Simulation summary

We ran r²SCAN on Hf2BSe (P63/mmc) and found that its phonon-limited resistivity at 300 K is 26.1 μΩ cm.

When Au4CuSi (P4/mmm) is calculated with GGA-PBEsol (remark: doubtful: the k-mesh, or the interpolation on it, may be too coarse), the phonon-limited resistivity at 300 K is 12.0 μΩ cm.

When TiHfZr2 (P4/mmm) is calculated with GGA-PBEsol, the phonon-limited resistivity at 300 K is 37.6 μΩ cm.

When CN5Zr6 (P-3m1) (in the Ti6CN5 lattice) is calculated with GGA-PBEsol, the phonon-limited resistivity at 300 K is 6.5 μΩ cm.

When YZn2 (Fd-3m) is calculated with r²SCAN, the phonon-limited resistivity at 300 K is 35.0 μΩ cm.

When BaGa2Ge2Sr (P4mm) is calculated with r²SCAN, the phonon-limited resistivity at 300 K is 32.0 μΩ cm.

We ran r²SCAN on OTi2Zr (Cmmm) and found that its phonon-limited resistivity at 300 K is 28.9 μΩ cm.

When Ta2TiW3 (Cmmm) is calculated with GGA-PBEsol, the phonon-limited resistivity at 300 K is 13.2 μΩ cm.

When Al8Ir2RhTi (P4/mmm) is calculated with GGA-PBEsol, the phonon-limited resistivity at 300 K is 72.7 μΩ cm.

When AsCuLi2 (P63/mmc) is calculated with GGA-PBEsol, the phonon-limited resistivity at 300 K is 24.6 μΩ cm.

When AlZn3 (R-3m) is calculated with r²SCAN, the phonon-limited resistivity at 300 K is 5.5 μΩ cm.

When Zr3BN (R-3) (on the lattice of Zr3CN) is calculated with GGA-PBEsol, the phonon-limited resistivity at 300 K is 86.0 μΩ cm.

When Au3Ni (P4/mmm) is calculated with GGA-PBEsol, the phonon-limited resistivity at 300 K is 3.2 μΩ cm.

When Cu2IrRh (P4mm) is calculated with GGA-PBEsol, the phonon-limited resistivity at 300 K is 15.4 μΩ cm.

We ran r²SCAN on Ir3In (I4/mmm) and found that its phonon-limited resistivity at 300 K is 34.0 μΩ cm.

Experiment gives CaSi (Cmcm) a resistivity of 61.8 μΩ cm (CrB type, 300 K, four-point van der Pauw). When CrB-type calcium monosilicide is calculated with r²SCAN, the phonon-limited resistivity at 300 K is 36.9 μΩ cm.

We ran GGA-PBEsol on Nb2CSb (R-3m) and found that its phonon-limited resistivity at 300 K is 35.0 μΩ cm.

When infinite-layer CaCuO2 is calculated with GGA-PBEsol, the phonon-limited resistivity at 300 K is 6.3 μΩ cm.

When Si6TiZr2 (C222) is calculated with GGA-PBEsol, the phonon-limited resistivity at 300 K is 20.6 μΩ cm.

When Ti6CN5 (P-3m1) is calculated with GGA-PBEsol, the phonon-limited resistivity at 300 K is 17.3 μΩ cm.

When ordered W0.5Mo0.5 (P21/m) is calculated with r²SCAN, the phonon-limited resistivity at 300 K is 5.4 μΩ cm.

When Al5Ti (R-3c) is calculated with GGA-PBEsol, the phonon-limited resistivity at 300 K is 36.3 μΩ cm.

When NbTa2V3 (R-3m) is calculated with GGA-PBEsol, the phonon-limited resistivity at 300 K is 55.9 μΩ cm.

When Ca2MgPt2 (Immm) is calculated with GGA-PBEsol, the phonon-limited resistivity at 300 K is 9.2 μΩ cm.